DFT results

Experimentally, C (P63/mmc) has a volume of 8.82 Å³/atom (diffraction). With LDA, we obtain for graphite (C) (#194) a volume of 9 Å³/atom.
Calculations on CsRbLi2BrCl3 (Cm) with r2SCAN yield a volume of 30 Å³/atom.
With LDA, we obtain for KMgPCl$_6$ (#149) (ε$_{biax}$ = +2.4% in the (10$\bar{1}$0) plane) a volume of 26 Å³/atom.
With r2SCAN, we obtain for Ca2Au3Si (Pmm2) a volume of 22 Å³/atom.
With PBEsol, we obtain for Zr$_3$RhNi$_2$ (#123) a volume of 16 Å³/atom.
With PBEsol, we obtain for Zr$_2$Fe$_2$Sn (#65) a volume of 17 Å³/atom.
With PBEsol, we obtain for ordered Ta$_{0.5}$Nb$_{0.5}$Co$_3$Al$_2$ (#139) a volume of 12 Å³/atom.
Calculations on ordered EuS$_{0.25}$Se$_{0.5}$Te$_{0.25}$ (#65) with SevenNet-l3i5 (machine-learned potential) yield a volume of 29 Å³/atom.